Formula  Symmetry  System  Theory  Result  observed
Mg2NiSn  F-43m  -  r²SCAN  volume 17.3 Å³ per atom  -
Cs3RbPb2Sn2  C2  -  r²SCAN+rVV10  shear modulus 5 GPa; Young's modulus 13 GPa  -
TcCo2Pt  Cmcm  -  GGA-PBEsol  density 13.89 g/cm³; energy above competing phases 106 meV/atom; states at Fermi level 1.18 per eV per atom  -
CoZn2  I4/mmm  -  r²SCAN  computed band gap 0.00 eV  -
Al3O4  C2/c  -  r²SCAN+rVV10  volume 9.3 Å³ per atom  -
Au2VSb  C2/m  -  r²SCAN+rVV10  formation energy -0.06 eV per atom  -
NaLaMgWO6  P21  -  r²SCAN  volume 12.0 Å³ per atom  NaLaMgWO6 (C2/m): volume = 12.05 Å³/atom (diffraction)
Ca2C  P4_2/mnm  (201) face  r²SCAN  surface energy 0.32 J/m²  -
NaAlH4  Imma  -  r²SCAN  net magnetic moment 0.00 μB per atom  -
Ag2TeO2  P2_1/m  -  r²SCAN+rVV10  formation energy -0.52 eV per atom  -
NaCaAgHgAs2  P2_1/m  start: HSE06  G₀W₀@HSE06 with spin-orbit coupling  margin of the class by G0W0 0.11 eV  -
CaSiAs2  I-42d  -  r²SCAN  net magnetic moment 0.00 μB per atom  -
Mg2MnSnO6  R3  -  r²SCAN+U+rVV10  density 5.10 g/cm³; energy above competing phases 30 meV/atom  -
LaAg4  I4/mmm  -  the learned potential PET-MAD, at its own relaxed structure and not DFT's  volume in a learned potential, at its own relaxed structure 22.08 Å³ per atom; formation energy in a learned potential, at its own relaxed structures -0.130 eV per atom; energy above rivals in a learned potential, at its own relaxed structures 97 meV per atom  -
VCu2Bi  Pmm2  -  r²SCAN+rVV10  formation energy 0.02 eV per atom  -
FrNiO2  Cmce  -  r²SCAN  density 6.60 g/cm³; energy above competing phases 75 meV/atom  -
PdCrSe3  P2_1/m  -  r²SCAN+rVV10  formation energy -0.52 eV per atom  -
InRuO4  P21/c  -  r²SCAN  volume 11.5 Å³ per atom  -
CuAgC  P-3  -  r²SCAN  formation energy 0.05 eV per atom  -
NaCaSb  Pnma  -  r²SCAN  shear modulus 11 GPa; Young's modulus 28 GPa  -
Au2RuO6  P-1  -  r²SCAN+rVV10  net magnetic moment 0.00 μB per atom  -
SO2  Aea2  -  r²SCAN+rVV10  shear modulus 6 GPa; Young's modulus 16 GPa  -
quaternary Heusler TaFeCoAl  -  -  r²SCAN  net magnetic moment 0.00 μB per atom  -
LuFeGe2  Cmcm  (061) face, no spin  GGA-PBEsol  surface energy 1.14 J/m²  -